Computed values

When 2H-LiTaSe₂ is calculated with DFT-r2SCAN (remark: without LO-TO splitting), the highest-frequency Γ mode without LO–TO splitting is 407 cm⁻¹. We ran mBJ on chalcopyrite CuGaSe2 (I-42d) and found that its theoretical band gap is 0.98 eV. Experiment gives it a band gap of 1.63 eV (chalcopyrite, 298 K). When tetragonal Hf₅Bi₄ (I4/m) (-1.6% equibiaxial strain in (001)) is calculated with DFT-r2SCAN, the electronic density of states near the Fermi level (within about 0.2 eV) is 1.083 states/eV per atom, the E_strain is 3.228 meV atom⁻¹ and the ⟨σ∥⟩ (tension positive) is -0.294 GPa. When orthorhombic LaRuSi₂ (Cmcm) is calculated with DFT-PBEsol, the lattice parameter along the a axis is 4.272 Å, the cell parameter along the b axis is 16.88 Å, the c-axis lattice parameter is 4.143 Å, the calculated density is 6.583 g/cm3 and the mean distance to the closest neighbouring atom is 2.572 Å. We ran BEEF-vdW on RhNiAgAl3 (Amm2) and found that its ΔHf is -0.53 eV/atom. When trigonal Pb₅SnSe₆ (P-3m1) (uniaxially strained by +2% along [0001]) is calculated with DFT-PBEsol, the V/N is 28.1 Å³/atom. We ran PET-MAD-S 1.6 (machine-learned potential) on rhombohedral Al₇Bi₃As₂Sb₂ (R3m) and found that its lowest optical-branch frequency at the BZ center (negative for an imaginary mode) is 26.26 cm⁻¹. We ran DFT-PBEsol on SnBiO4 (I-4m2) and found that its theoretical band gap is 0.00 eV. When orthorhombic GaNbO₄ (Pnc2) is calculated with AM05, the V/N is 10.7 Å³/atom. Measurements on GaNbO4 (C2) find a volume of 12.59 Å³/atom (diffraction). We ran DFT-HSE06 on PtFe4Ni3 (C2) (+1.5% uniaxial strain along [100]) and found that its theoretical band gap is 0.00 eV. We ran EAM (force field) on trigonal CoAg₄Cu₃ (P3m1) (-1.5% equibiaxial strain in (10-10)) and found that its E_strain is 3.382 meV atom⁻¹ and its ⟨σ∥⟩ (tension positive) is -2.481 GPa. When Zr6PdBi2 (P-62m) is calculated with SevenNet-0 (machine-learned potential), the elastic constant C44 is 15.16 GPa, the isotropic Poisson ratio (VRH) is 0.442, the longitudinal sound speed in the polycrystalline material is 3.602 km/s, the transverse sound velocity vt of the polycrystalline aggregate is 1.165 km/s and the elastic Debye temperature θD is 138.7 K. When TaNbWMo (F-43m) (+0.75% uniaxial strain along [001]) is calculated with DFT-r2SCAN, the electronic density of states near the Fermi level (within about 0.2 eV) is 0.653 states/eV per atom, the mean Fermi speed is 7.269 10⁵ m/s, the E_strain is 0.717 meV atom⁻¹ and the σ (uniaxial, tension positive) is 1.877 GPa. When orthorhombic Hf₇ZrC₂N₂ (Pmm2) is calculated with DFT-r2SCAN, the ΔHf is -1.09 eV/atom. When Mo3Pt5 (Pmm2) (+3.6% uniaxial strain along [100]) is calculated with MEAM (force field), the V/N is 15.0 Å³/atom. We ran DFT-PBEsol on orthorhombic W₅Mn (Cmmm) (remark: without LO-TO splitting) and found that its highest-frequency Γ mode without LO–TO splitting is 229 cm⁻¹. We ran DFT (LDA) on orthorhombic Zr₂Fe₈SiGe₃ (Amm2) (NM calculation) and found that its electronic density of states near the Fermi level (within about 0.4 eV) is 1.230 states/eV per atom. We ran rVV10 on SrPbPI (Pmm2) and found that its lowest optical-branch frequency at the BZ center (negative for an imaginary mode) is -30.12 cm⁻¹. When Sc5Ge3 (P63/mcm) (-3% biaxial strain in the (0001) plane) is calculated with DFT-HSE06 (remark: doubtful: the average over energy may be far from the value at the Fermi level itself, and can even change the other way), the electronic density of states near the Fermi level (within about 0.4 eV) is 0.403 states/eV per atom. We ran DFT (LDA) on CrGeO3 (Pmma) (spins alternating (100) planes) and found that its magnetic moment is 0.00 Bohr magnetons per atom. When Zr3GaC (Pm-3m) is calculated with DFT-PBEsol, the isotropic Poisson ratio (VRH) is 0.263, the longitudinal sound speed in the polycrystalline material is 6.203 km/s, the transverse sound velocity vt of the polycrystalline aggregate is 3.518 km/s and the elastic Debye temperature θD is 446.2 K. We ran DFT-PBEsol on tetragonal V₂CoNi₃ (P4/mmm) and found that its magnetic moment is 0.39 Bohr magnetons per atom. We ran DFT-r2SCAN on AlSc6InN8 (C2/m) and found that its orientationally averaged effective hole mass (harmonic average) is 0.385 m_0. When orthorhombic UBC (Cmcm) (+2.4% equibiaxial strain in (001)) is calculated with PET-OMat-S (machine-learned potential), the V/N is 12.2 Å³/atom. We ran AM05 on trigonal Ca₃SrNb₂O₉ (P-3m1) (remark: doubtful: it includes the strain energy of another functional's geometry) and found that its ΔHf is -2.86 eV/atom. When monoclinic Cr₂Fe₅Pd₃ (P2/m) is calculated with DFT-r2SCAN, the magnetic moment is 2.09 Bohr magnetons per atom. When hexagonal V₄C₂InSn (P-6m2) is calculated with DFT-PBEsol (remark: without LO-TO splitting), the highest-frequency Γ mode without LO–TO splitting is 690 cm⁻¹. When rhombohedral LiTaO₃ (R-3c) is calculated with DFT-PBEsol, the isotropic shear modulus μ (Hill approximation) is 103.3 GPa, the aggregate Young's modulus Y (VRH) is 254.4 GPa, the elastic constant C11 is 293.4 GPa, the elastic constant C12 is 66.52 GPa and the elastic constant C13 is 104.2 GPa. When LiTaO3 (R3c) is measured, the Young's modulus is 200 GPa (approximate value). When LiTaO3 (trigonal, R3c) is measured, the shear modulus is 92.02 GPa (298 K, Hill average of measured adiabatic single-crystal elastic constants). When monoclinic HfTi₃O₈ (Cm) (-2% equibiaxial strain in (001)) is calculated with DFT-PBEsol, the V/N is 11.8 Å³/atom. We ran DFT (LDA) on LaFeCN (P4/nmm) (at 20 GPa) and found that its theoretical band gap is 0.00 eV. We ran DFT-PBEsol on α-WB (uniaxially strained by +1.5% along [100]) and found that its V/N is 10.3 Å³/atom. In experiments on unstrained WB (I41/amd), the volume is 10.27 Å³/atom (diffraction). We ran r2SCAN+D3(BJ) on monoclinic HfZr₂PtSe₈ (C2/m) and found that its orientationally averaged effective hole mass (harmonic average) is 0.321 m_0 and its energy difference ΔE with respect to the P2/m ordered configuration is 33.36 meV atom⁻¹.